DFT results

C12H10Cl2ZnN2O4 (No. 2), uniaxially strained by +1.5% along [100]
functional: HSE06+D3
calculated bandgap: 3.73 eV

Sr2HgAsSb (Cmc21), -0.5% biaxial strain in the (001) plane
functional: DFT (PBEsol)
calculated bandgap: 0.00 eV

La2AgHg (No. 225)
functional: SG4
volume: 27.4 Å³ per atom

AuNiF6 (No. 143)
functional: DFT (r2SCAN)
near-Fermi-level density of states (DOS, window half-width ≈ 0.4 eV): 0.290 states/eV per atom
spin polarization around the Fermi energy: -21.77 %
maximum local spin moment: 1.674 Bohr magnetons
total energy with respect to the R-3-ordered phase: 5.678 meV atom⁻¹

Zr4ZnCdS (No. 2)
functional: SOGGA
near-Fermi-level density of states (DOS, window half-width ≈ 0.4 eV): 0.908 states/eV per atom

Nb11Mo (No. 71)
functional: PET-MAD-S 1.6 (machine-learned potential)
shear modulus (VRH average): 16.04 GPa
Young's modulus (Voigt–Reuss–Hill average): 45.92 GPa
ν_H: 0.432
longitudinal wave speed c_L in a polycrystal: 3.941 km/s
speed of sound (shear waves, polycrystal): 1.367 km/s
θ_D from elastic constants: 176.4 K

CrRu5Si4 (No. 123)
functional: DFT-LDA
remark: not the ground state
near-Fermi-level density of states (DOS, window half-width ≈ 0.2 eV): 0.440 states/eV per atom
maximum local spin moment: 0.000 Bohr magnetons

FePt2Zn (No. 47), ↑↑↓ spin order
functional: HISS
calculated bandgap: 0.00 eV

bcc Fe (No. 229), parallel spins
functional: MS-B86bl
volume: 11.1 Å³ per atom
expt.: Fe (Im-3m): volume 11.78 Å³/atom (298 K, diffraction)

ordered Ba0.5Ca0.5AgTeF (No. 99), constrained to the BaSrAg2Te2F2 lattice
functional: hybrid DFT (HSE06)
calculated bandgap: 2.05 eV

Sn2Si5C (No. 82), +3.6% (001) biaxial strain
functional: PBE0
remark: doubtful
calculated bandgap: 0.94 eV

W2MoCo3 (No. 25), -1.2% (010) biaxial strain
functional: hybrid DFT (HSE06)
volume: 12.7 Å³ per atom

Zr3PtNiAgAl3 (P-62m)
functional: DFT (r2SCAN)
near-Fermi-level density of states (DOS, window half-width ≈ 0.4 eV): 0.488 states/eV per atom
total energy with respect to the P-6-ordered phase: -0.093 meV atom⁻¹

C7H7IN2S (No. 2), at a pressure of 2 GPa
functional: rVV10
reciprocal of the direction-averaged inverse hole effective mass: 1.989 m₀

ordered Sr0.5Ca0.5Ti2O5 (No. 1), constrained to the SrCaGe4O10 lattice
functional: DFT (r2SCAN)
calculated E_g^dir: 3.414 eV

inverse Heusler Mn2CoSi
functional: PBEsol+SOC
near-Fermi-level density of states (DOS, window half-width ≈ 0.2 eV): 0.773 states/eV per atom
maximum local spin moment: 2.518 Bohr magnetons
magnitude of the largest atomic orbital magnetic moment: 0.025 Bohr magnetons

ZnAl2B6 (No. 191), P6/mmm atomic arrangement with 50% mixed pairs
functional: hybrid DFT (HSE06)
calculated bandgap: 0.00 eV

Sr3Y2MoO9 (No. 164), constrained to the Ba3Y2MoO9 lattice
functional: hybrid DFT (HSE06)
mean distance to the closest neighbouring atom: 2.181 Å
average nearest-neighbor distance at the 12-coordinate Sr site: 3.023 Å

Re3Se2Te4 (No. 187)
functional: HISS
calculated bandgap: 0.00 eV

ordered Mg0.4Cd0.6Se0.2Te0.8 (No. 8)
functional: DFT (r2SCAN)
mean first-shell distance at the Mg site: 2.933 Å

SiSn (P-3m1), +1% uniaxial strain along [11-20]
functional: GFN1-xTB (tight binding)
volume: 27.5 Å³ per atom

ScInSe3 (P2/m)
functional: DFT (PBEsol)
E_form: -0.79 eV atom⁻¹

ordered Ga0.75Al0.25P0.75As0.25 (No. 25)
functional: hybrid DFT (HSE06)
calculated E_g^dir: 2.230 eV

Fe4Co3Pd (No. 139)
functional: MACE-MPA-0 (machine-learned potential)
remark: doubtful: it relaxed to a cell whose proportions differ from the given one's by over 8%
elastic stiffness coefficient c44: 128.6 GPa
ν_H: 0.322
longitudinal wave speed c_L in a polycrystal: 5.916 km/s
speed of sound (shear waves, polycrystal): 3.031 km/s
θ_D from elastic constants: 438.1 K

WMn2Zn (No. 123)
functional: hybrid DFT (HSE06)
remark: doubtful
bulk modulus K: 107 GPa

Ni10HgAu (No. 12), under +4.5% shear between [010] and [100]
functional: DFT (PBEsol)
mean distance to the closest neighbouring atom: 2.445 Å
shortest bond length from Au to its first coordination sphere: 2.495 Å
maximum distance from Au to its first-shell neighbors: 2.610 Å

ordered Sr2Mg0.5Zn0.5Sb2 (No. 8), +1.5% (001) biaxial strain
functional: hybrid DFT (HSE06)
calculated bandgap: 1.09 eV

MnCo4Al2Cd (No. 47)
functional: PBEsol+DMFT
calculated bandgap: 0.00 eV

C2H6IP (Pbca)
functional: rVV10
remark: without LO-TO splitting
highest optical phonon frequency at Γ: 3042 cm⁻¹

TiTa2SiC4 (No. 160)
functional: PET-OMAD-S (machine-learned potential)
E_form: -0.42 eV atom⁻¹

ScRuZn5 (No. 123), constrained to the ScRuAl5 lattice
functional: PET-OMat-S (machine-learned potential)
shear modulus (VRH average): 34.03 GPa
Young's modulus (Voigt–Reuss–Hill average): 89.24 GPa
elastic stiffness coefficient c11: 117.0 GPa
elastic stiffness coefficient c12: 40.74 GPa
elastic stiffness coefficient c13: 72.45 GPa
elastic stiffness coefficient c33: 111.3 GPa

NiAs-type ScTe
functional: DFT (r2SCAN)
cell parameter a: 4.144 Å
cell length c: 6.925 Å
density: 5.564 g/cm³
mean distance to the closest neighbouring atom: 2.953 Å
shortest bond length from Sc to its first coordination sphere: 2.953 Å
maximum distance from Sc to its first-shell neighbors: 2.953 Å
expt.: a = 4.12, c = 6.748 Å (NiAs type, 298 K), density 5.65 g/cm³ (hexagonal, 298 K)